Computed values

GaInHgTe4 (I-4, tetragonal) (+2.25% biaxial strain in (001), no Poisson relaxation) was studied in HSE06@PBE, where its calculated smallest valence-to-conduction band gap at the same k-point equals 1.104 eV.
A sheet of WMo3S8 (+1.5% uniaxial strain along a shortest lattice vector) was studied in PBE, where its average electron effective mass equals 0.40 m0.
Within PET-OMat-S (machine-learned potential), Cd3ZnSSe3 (R3m) is found to have a modulus of rigidity (Hill average) of 18.39 GPa, a VRH-averaged elastic modulus E of 49.00 GPa, a C11 of 78.47 GPa, a C12 of 36.96 GPa, a C13 of 31.11 GPa and a C33 of 83.42 GPa.
Within PBEsol, Ge5Si9 (R3m, rhombohedral) (remark: doubtful: the gap is so narrow that the bands may be inverted) is found to have an average electron effective mass of 0.27 m0.
AlAg2Li (Fm-3m, cubic) was studied in PBE, where its cell volume per atom equals 15.9 Å3/atom. In experiments on it, the volume is 15.74 Å³/atom (diffraction).
Within r2SCAN, Al2BiScO6 (P4/mmm, tetragonal) is found to have a calculated smallest valence-to-conduction band gap at the same k-point of 2.826 eV.
1T-TiSe2 (P-3m1, trigonal) (P = 3 GPa) was studied in optB88-vdW (remark: without LO-TO splitting), where its highest phonon wavenumber at q = 0 (without LO–TO splitting) equals 302 1/cm.
AlWN2 (P3m1, trigonal) was studied in PBEsol, where its mean density of states in a window of roughly ±0.2 eV centred on EF equals 0.679 states/eV per atom and its mean magnitude of the group velocity on the Fermi surface equals 2.406 10⁵ m/s.
Within PBE, In5NP3As (Cm, monoclinic) is found to have an enthalpy of formation of -0.10 eV/atom.
PbScPBr2 (P-6m2, hexagonal) was studied in HSEsol, where its calculated VBM–CBM gap equals 1.63 eV.
Within WC, rock-salt GeC (Fm-3m) is found to have a mean density of states in a window of roughly ±0.2 eV centred on EF of 0.422 states/eV per atom, a mean magnitude of the group velocity on the Fermi surface of 6.947 10⁵ m/s and a structural energy difference relative to the Cm form of 384.8 meV atom⁻¹.
Within PBE, Mo3W2TaN6 (P3m1, trigonal) (under biaxial strain of +0.75% in the (11-20) plane) is found to have a cell volume per atom of 12.1 Å3/atom.
Within PBEsol, CoRu (Cm, monoclinic) (uniaxial strain ∥ [001]: -1.5%) is found to have a net spin moment of 0.15 Bohr magnetons per atom.
Within LAK, TaHf (Cmmm, orthorhombic) (sheared by +1.5% between the [001] and [010] axes) is found to have a mean density of states in a window of roughly ±0.2 eV centred on EF of 1.547 states/eV per atom and a mean magnitude of the group velocity on the Fermi surface of 4.030 10⁵ m/s.
Within PET-MAD-S 1.6 (machine-learned potential), SnIn6Au2 (P-3m1, trigonal) (P3m1-type order, 33% pairs of dissimilar atoms) is found to have a cell volume per atom of 25.7 Å3/atom.
Ti5Hf3Si8 (Pmm2, orthorhombic) (P = 20 GPa) was studied in PBEsol, where its cell volume per atom equals 13.6 Å3/atom.
Within PBEsol, HgFePb2O4 (P4/mmm, tetragonal) is found to have an enthalpy of formation of -0.94 eV/atom.
Within PBE, B1 SrS is found to have a cell volume per atom of 28.0 Å3/atom. When it is measured, the volume is 27.27 Å³/atom (diffraction).
Ti5VO10 (Amm2) (+3% biaxial strain in the (001) plane, other dimensions held) was studied in PBEsol, where its net spin moment equals 0.30 Bohr magnetons per atom.
Within PBE+U+D3, LiCsO (Cmcm, orthorhombic) is found to have a shear sound speed (polycrystalline) of 1.168 km s⁻¹ and a Debye temperature from elastic constants of 133.0 K.
Within PBEsol, WNb2TaC4 (Pmm2, orthorhombic) (under biaxial strain of +3% in the (001) plane) is found to have a mean density of states in a window of roughly ±0.2 eV centred on EF of 0.685 states/eV per atom, an elastic strain energy of 40.86 meV atom⁻¹ and a mean in-plane stress σ∥ (positive = tensile) of 18.99 GPa.
Within r2SCAN, HfWSi2O8 (Imm2, orthorhombic) (under biaxial strain of +1% in the (001) plane) is found to have a calculated smallest valence-to-conduction band gap at the same k-point of 0.613 eV.
Within r2SCAN, Li2HgSiTe4 (I-42m) is found to have a cell volume per atom of 30.6 Å3/atom.
GaIn2BiO6 (R3, rhombohedral) was studied in PBE, where its incompressibility equals 146 GPa.
CsSr2AsI2 (P-6m2) was studied in PBEsol, where its lowest Γ-point phonon frequency excluding acoustic modes (imaginary reported as negative) equals 40.19 1/cm.
SnNbSr2O6 (C2/m, monoclinic) was studied in PBE, where its mass density equals 5.633 g/cm³, its mean distance to the closest neighbouring atom equals 2.132 angstrom, its unit-cell edge length a equals 10.07 angstrom, its lattice constant b equals 5.843 angstrom, its lattice constant c equals 5.904 angstrom and its lattice angle β of the conventional cell equals 124.9 °.
A freestanding sheet of HfSTe (+2% equibiaxial in-plane strain) was studied in MS2, where its calculated smallest valence-to-conduction band gap at the same k-point equals 0.766 eV.
Mn3SbO4F3 (R3) was studied in r2SCAN, where its largest local magnetic moment (spin contribution) equals 4.540 μB.
Ga5NP3As (Imm2, orthorhombic) was studied in r2SCAN, where its enthalpy of formation equals -0.39 eV/atom.
SnSiO4 (P21, monoclinic) was studied in PBE0@PBE, where its calculated smallest valence-to-conduction band gap at the same k-point equals 5.576 eV.
Ge6Si5C (P3m1) (at 5 GPa) was studied in GFN1-xTB (tight binding), where its cell volume per atom equals 20.1 Å3/atom.
FeZnC2O6 (R-3, rhombohedral) was studied in PBE, where its cell volume per atom equals 9.9 Å3/atom.